Simulation summary

According to PET-OMAD-S (machine-learned potential), CdSiPSb (R3m, rhombohedral) has an energy of formation of 0.2 eV per atom.

According to DFT-PBEsol, Na6PbWO8 (P2, monoclinic) has a volume of 13 Å³ per atom.

According to DFT-r2SCAN, Fe2PtNi (Pmmm, orthorhombic) (+4.5% biaxial strain in the (010) plane) has a density of states within about 0.2 eV of the Fermi level of 0.644 states/eV per atom, a mean Fermi velocity of 3.723 10⁵ m/s, a spin polarisation near the Fermi level of -63.65 % and a largest spin moment on one atom of 3.097 μB.

According to DFT-r2SCAN, HfTaMoC3 (P-3m1, trigonal) (-1.5% uniaxial strain along [11-20]) has a lattice constant a of 3.173 Å, a lattice constant c of 15.55 Å, a density of 12.15 g/cm³, a mean distance to the nearest neighbour of 2.213 Å, a shortest distance from Ta to its first shell of neighbours of 2.218 Å and a longest distance from Ta to its first shell of neighbours of 2.237 Å.

According to DFT (LDA), B3Sb2As (Imm2, orthorhombic) (+0.75% biaxial strain in the (001) plane) has a calculated smallest direct gap of 1.313 eV.

At the DFT-HSE06 level, a sheet of AsSbSTe2 shows a calculated band gap of 1.3 eV.

According to GFN1-xTB (tight binding), ordered AlP0.5As0.5 (P3m1, trigonal) has a lowest optical phonon at the zone centre (negative if imaginary) of 44.23 cm⁻¹.

According to DFT-PBEsol, an atomically thin sheet of PbSO4 (lead sulphate) (on the lattice of SnSO4) has a mean distance to the nearest neighbour of 1.626 Å, a height between the outermost atoms of 4.504 Å and a mean distance from the Pb site to its 3 nearest neighbours of 2.344 Å.

According to DFT (LDA), CuAu-type In0.5Ga0.5As (+1.6% biaxial strain in the (001) plane) has an energy relative to the unstrained cell of 3.625 meV/atom and a mean in-plane stress, positive in tension of 1.431 GPa.

At the DFT-PBE level, BeCd3S2Se2 (P3m1, trigonal) (+1% biaxial strain in the (11-20) plane) shows a hole mass (harmonic mean over directions) of 0.363 m_e.

At the DFT-PBEsol level, Hf2ZrTi3N6 (Cm) (+2% biaxial strain in the (001) plane, other dimensions held) shows a mean distance to the nearest neighbour of 2.152 Å, a shortest distance from Ti to its first shell of neighbours of 2.075 Å and a longest distance from Ti to its first shell of neighbours of 2.377 Å.

At the DFT (LDA) level, RhCuAl4 (P4/mmm, tetragonal) (at 10 GPa) shows a calculated band gap of 0.0 eV.

According to PET-OMat-S (machine-learned potential), CdAs2O6 (cadmium metaarsenate) (P-31m, trigonal) (on the lattice of MnAs2O6) has a bulk modulus of 167 GPa.

At the MACE-MPA-0 (machine-learned potential) level, In (indium) (I41/amd, tetragonal) (remark: without LO-TO splitting) shows a top optical phonon of 109 cm⁻¹.

At the GW (G₀W₀@PBE) level, alpha-quartz silicon dioxide (-1.5% biaxial strain in the (0001) plane) shows a calculated smallest direct gap of 9.110 eV. In the lab, unstrained SiO2 (P42/mnm) shows an optical gap of 8.75 eV (single crystal, 290 K, optical absorption threshold).

According to DFT-PBE, ScGaAl2N4 (Pm) (+1.6% biaxial strain in the (001) plane, other dimensions held) has a static permittivity of 11.